DFT results

| formula | symmetry | case | functional | remark | result | expt. |
|---|---|---|---|---|---|---|
| AlInAs$_2$ | No. 1 | - | DFT-HSE06 | - | calculated largest energy gap near the Fermi level 1.440 eV; calculated energy gap between occupied and unoccupied states 1.440 eV | - |
| GeSiO4 | C2221 | neutral O interstitial, 24-atom cell | HSE06@PBE | - | calculated largest energy gap near the Fermi level 5.562 eV; calculated energy gap between occupied and unoccupied states 5.562 eV | - |
| GeSi$_2$ | No. 8 | arsenic-for-silicon substitution (site 8 of 8), 1 out of 16 | DFT-r2SCAN | - | calculated largest energy gap near the Fermi level 0.368 eV; calculated energy gap between occupied and unoccupied states 0.000 eV | - |
| GaCd$_2$CuS$_4$ | No. 121 | silver-for-copper substitution, 1 out of 5 | HSE06+D4 | - | calculated largest energy gap near the Fermi level 1.898 eV; calculated energy gap between occupied and unoccupied states 1.898 eV | - |
| rutile SnO$_2$ | - | - | HSE06@PBE | - | calculated largest energy gap near the Fermi level 2.426 eV; calculated energy gap between occupied and unoccupied states 2.426 eV | band gap = 3.5 eV (rutile) |
| Ga$_4$Se$_3$S | No. 156 | neutral selenium-on-sulfur antisite defect (site 1 of 2), 48-atom host supercell | HSE06@PBE | doubtful | calculated largest energy gap near the Fermi level 1.657 eV | - |
| LiZnP | F-43m | Ga substituting for Zn, 6.25% Ga | DFT-HSE06 | - | calculated largest energy gap near the Fermi level 1.780 eV; calculated energy gap between occupied and unoccupied states 0.000 eV | undoped LiZnP (half-Heusler, F-43m): band gap = 2.04 eV |
| Li$_5$NCl$_2$ | No. 166 | carbon-for-nitrogen substitution, 1 out of 4 | DFT-r2SCAN | doubtful | calculated largest energy gap near the Fermi level 1.462 eV; calculated energy gap between occupied and unoccupied states 0.000 eV | - |
| GeSi$_2$O$_6$ | No. 5 | neutral vacancy on the germanium sublattice, 36-atom host supercell | HSE06@PBE | - | calculated largest energy gap near the Fermi level 3.087 eV; calculated energy gap between occupied and unoccupied states 2.417 eV; total spin magnetic moment of the cell 4 μB; maximum spin magnetic moment on a single atom 0.513 μB | - |
| SnGe$_2$N$_4$ | No. 74 | neutral vacancy on the germanium sublattice (6-fold site), 28-atom host supercell | DFT (LDA) | - | calculated largest energy gap near the Fermi level 0.495 eV; calculated energy gap between occupied and unoccupied states 0.000 eV | - |
| CdPb$_5$S$_5$Te | No. 1 | - | HSE06@PBE | - | calculated largest energy gap near the Fermi level 1.388 eV; calculated energy gap between occupied and unoccupied states 1.388 eV | - |
| MoSSe | No. 187 | chlorine-for-sulfur substitution, 1 out of 8 | GFN1-xTB (tight binding) | doubtful: it relaxed to a cell whose proportions differ from the given one's by over 8% | calculated largest energy gap near the Fermi level 0.277 eV; calculated energy gap between occupied and unoccupied states 0.000 eV | MoSSe (P3m1): optical gap = 1.68 eV (film, 1 layer, photoluminescence) |
| MoWS$_4$ | No. 187 | - | B3LYP | - | calculated largest energy gap near the Fermi level 1.982 eV; calculated energy gap between occupied and unoccupied states 1.982 eV | MoWS4 (alloy, P63/mmc): band gap = 1.4 eV (photoluminescence at ambient conditions) |
| GaInSe$_2$ | No. 156 | neutral gallium-on-indium antisite defect (site 3 of 3), 36-atom host supercell | r2SCAN+D3(BJ) | - | calculated largest energy gap near the Fermi level 0.957 eV; calculated energy gap between occupied and unoccupied states 0.957 eV | - |
| Ga2PAs | P3m1 | S substituting for P, 1 in 9 | DFT-PBE | - | calculated largest energy gap near the Fermi level 0.431 eV; calculated energy gap between occupied and unoccupied states 0.000 eV | undoped Ga2PAs (alloy, F-43m): band gap = 2.0 eV (300 K) |
| CaGa4O7 | C2/c | neutral O vacancy (site 3 of 4), 24-atom cell | DFT-PBE | - | calculated largest energy gap near the Fermi level 2.478 eV; calculated energy gap between occupied and unoccupied states 2.478 eV | - |
| AlScN$_2$ | No. 156 | oxygen-for-nitrogen substitution (site 2 of 6), 1 out of 18 | DFT-HSE06 | - | calculated largest energy gap near the Fermi level 4.129 eV; calculated energy gap between occupied and unoccupied states 0.000 eV; total spin magnetic moment of the cell 1 μB; maximum spin magnetic moment on a single atom 0.115 μB | - |
| ZnMgO$_2$ | No. 156 | - | DFT-HSE06 | - | calculated largest energy gap near the Fermi level 3.364 eV; calculated energy gap between occupied and unoccupied states 3.364 eV | Mg0.5Zn0.5O (alloy): band gap = 4.5 eV (film, metastable solid solution) |
| SiS$_2$ | - | selenium-for-sulfur substitution in a sheet, 1 out of 24 | HSE06@PBE | - | calculated largest energy gap near the Fermi level 2.655 eV; calculated energy gap between occupied and unoccupied states 2.655 eV | - |
| In2GaP3 | I-4m2 | neutral Ga-on-In antisite, under -1% of biaxial strain in the (001) plane (on the ordered crystal's own axes), 30-atom cell | PBE0@PBE | - | calculated largest energy gap near the Fermi level 2.234 eV; calculated energy gap between occupied and unoccupied states 2.234 eV | - |
| α-PbO2-type TiO$_2$ | - | phosphorus-for-oxygen substitution, 1 out of 16 | DFT-HSE06 | - | calculated largest energy gap near the Fermi level 1.360 eV; calculated energy gap between occupied and unoccupied states 0.903 eV; total spin magnetic moment of the cell 1 μB; maximum spin magnetic moment on a single atom 0.436 μB | TiO2 (Pbcn): band gap = 3.18 eV (powder, nanostructure, valence-loss EELS and UV-VIS diffuse reflectance) |
| In3GaN4 | P3m1 | Al substituting for Ga, 1 in 4 | HSE03 | - | calculated largest energy gap near the Fermi level 0.747 eV; calculated energy gap between occupied and unoccupied states 0.747 eV | - |
| Cd2HgS2Se | P3m1 | neutral Se-on-Hg antisite, under +1.6% of biaxial strain in the (0001) plane (on the ordered crystal's own axes), 24-atom cell | DFT-PBE | - | calculated largest energy gap near the Fermi level 0.292 eV; calculated energy gap between occupied and unoccupied states 0.292 eV | - |
| NbSe2Br2 | - | Hf substituting for Nb in a sheet, 1 in 6 | HSE06@PBE | - | calculated largest energy gap near the Fermi level 1.638 eV; calculated energy gap between occupied and unoccupied states 1.638 eV; total spin magnetic moment of the cell 1 μB; maximum spin magnetic moment on a single atom 0.535 μB | - |